DFT results

Sb₂Se₃ (antimony(III) selenide) [R3̄c] / HSE06 hybrid DFT (remark: without LO-TO splitting) / highest Γ-point phonon frequency: 230 cm⁻¹; vs observed: Sb2Se3 (Pnma): highest zone-centre phonon 213 cm⁻¹ (at 300 K, by Raman spectroscopy, on a single crystal)
Ca₂CdSeO₆ [R3̄] / r2SCAN+D3(BJ)-ATM (remark: without LO-TO splitting) / highest Γ-point phonon frequency: 720 cm⁻¹
BeHg₃TeS₃ [R3m], uniaxial strain ∥ [11̄00]: -1.6% / r2SCAN meta-GGA (remark: without LO-TO splitting) / highest Γ-point phonon frequency: 516 cm⁻¹
CdZn₂S₂Se [R3m] / DFT (PBEsol) (remark: without LO-TO splitting) / highest Γ-point phonon frequency: 319 cm⁻¹
Sr2HfPtO6 [C2/m], +3% biaxial strain in the (001) plane / DFT (PBEsol) (remark: without LO-TO splitting) / highest Γ-point phonon frequency: 773 cm⁻¹
In₄GaAs₅ [Imm2] / r2SCAN meta-GGA (remark: without LO-TO splitting) / highest Γ-point phonon frequency: 245 cm⁻¹; vs observed: In0.8Ga0.2As (alloy, F-43m): highest zone-centre phonon 250 cm⁻¹ (far-infrared reflectivity)
CoTe5 [P2/m], at 2 GPa / DFT-LDA (remark: without LO-TO splitting) / highest Γ-point phonon frequency: 246 cm⁻¹
B1 barium telluride, +0.75% biaxial strain parallel to (001) / r2SCAN meta-GGA (remark: without LO-TO splitting) / highest Γ-point phonon frequency: 96 cm⁻¹